MACE-MPA-0 (machine-learned potential) gives HfCo<sub>6</sub>Ge<sub>4</sub>Si<sub>2</sub> [P-6m2, No. 187] (remark: without LO-TO splitting) a highest-frequency Γ mode without LO–TO splitting of 385 1/cm.

DFT (PBEsol) gives zinc-blende ZnS [F-43m] (-1% uniaxial strain along [111]) (remark: without LO-TO splitting) a highest-frequency Γ mode without LO–TO splitting of 284 1/cm. In experiments on unstrained ZnS (F-43m), the highest zone-centre phonon is 277.5 cm⁻¹ (16 K, Raman scattering).

PET-OMat-S (machine-learned potential) gives zinc-blende ZnO (remark: without LO-TO splitting) a highest-frequency Γ mode without LO–TO splitting of 361 1/cm. As measured, ZnO (P63mc) has a highest zone-centre phonon of 551.7 cm⁻¹ (single crystal, 10 K, inelastic neutron scattering).

DFT (PBEsol) predicts that Pb<sub>3</sub>S<sub>2</sub>Se [I4/mmm, No. 139] (remark: without LO-TO splitting) has a highest-frequency Γ mode without LO–TO splitting of 185 1/cm.

MACE-MPA-0 (machine-learned potential) gives AuCu3-type YPt<sub>3</sub> (remark: without LO-TO splitting) a highest-frequency Γ mode without LO–TO splitting of 180 1/cm.

rev-vdW-DF2 gives Si<sub>3</sub>H [P-3m1, No. 164] (+2% biaxial strain parallel to (0001), zero out-of-plane strain) (remark: without LO-TO splitting) a highest-frequency Γ mode without LO–TO splitting of 2100 1/cm.

MACE-MPA-0 (machine-learned potential) gives MgCd2PAs [P3m1] (+3.6% uniaxial strain along [11-20]) (remark: without LO-TO splitting) a highest-frequency Γ mode without LO–TO splitting of 218 1/cm.

MACE-MPA-0 (machine-learned potential) predicts that ordered Cd<sub>0.25</sub>Zn<sub>0.75</sub>Se<sub>0.25</sub>Te<sub>0.75</sub> [P3m1, No. 156] (at 4.5 GPa) (remark: without LO-TO splitting) has a highest-frequency Γ mode without LO–TO splitting of 204 1/cm.

DFT (PBE) predicts that rhombohedral elemental antimony (remark: without LO-TO splitting) has a highest-frequency Γ mode without LO–TO splitting of 146 1/cm. In the lab, it shows a highest zone-centre phonon of 155.8 cm⁻¹ (single crystal, 7 K, femtosecond pump-probe reflectivity).

DFT (PBEsol) predicts that ordered Sc<sub>0.25</sub>Ga<sub>0.25</sub>Al<sub>0.5</sub>N [P-42m, No. 111] (at 5 GPa) (remark: without LO-TO splitting) has a highest-frequency Γ mode without LO–TO splitting of 718 1/cm.

Tersoff (force field) gives zinc-blende Si<sub>0.5</sub>Ge<sub>0.5</sub> [F-43m, No. 216] (ε<sub>biax</sub> = +1.5% in the (001) plane) (remark: without LO-TO splitting) a highest-frequency Γ mode without LO–TO splitting of 444 1/cm. In the lab, Si0.5Ge0.5 (diamond-type random alloy, Fd-3m) shows a highest zone-centre phonon of 490 cm⁻¹ (film, 300 K, Raman scattering).

PET-OMAD-S (machine-learned potential) gives Ga<sub>7</sub>P<sub>4</sub>As<sub>3</sub> [Cm, No. 8] (remark: without LO-TO splitting) a highest-frequency Γ mode without LO–TO splitting of 363 1/cm.